Computed values

Q: What does HSE06 give for Au5Cu3 (space group I4mm)?
A: The volume is 15.6 Å3/atom.

Task: estimate the r2SCAN result for In4GaP3As2 (space group Imm2) (+2% biaxial strain in the (001) plane).
Answer: volume 26.0 Å3/atom

Task: estimate the PBEsol result for V3Nb2Al (space group P4/mmm).
Answer: volume 14.9 Å3/atom

Task: estimate the PBEsol result for SrMnCdP (space group P4/nmm).
Answer: volume 21.3 Å3/atom

Q: What does PBEsol give for Co2RuNiCu3 (space group Fmm2) (I4mm order with 0% unlike pairs)?
A: The volume is 11.3 Å3/atom.

Q: What does SevenNet-0 (machine-learned potential) give for KVHFI2 (space group Pmmm)?
A: The volume is 26.2 Å3/atom.

Task: estimate the PBEsol result for Ca2MnO3 (space group Immm).
Answer: volume 12.5 Å3/atom

Q: What does HSE06 give for Ag13In3 (space group Amm2)?
A: The volume is 18.5 Å3/atom.

Task: estimate the rSCAN result for LiICl2 (space group P6_3/mmc).
Answer: volume 27.1 Å3/atom

Task: estimate the PET-OMat-S (machine-learned potential) result for V6Ru7 (space group R-3m) (+0.75% uniaxial strain along [0001]).
Answer: volume 13.7 Å3/atom

Q: What does r2SCAN give for TiMoCo8Al2 (space group P3m1) (remark: doubtful)?
A: The volume is 12.2 Å3/atom.

Task: estimate the HSE06 result for RbLaS2 (space group P6_3/mmc).
Answer: volume 30.8 Å3/atom
Measurements on RbLaS2 (R-3m) find a volume of 30.54 Å³/atom (293 K, diffraction).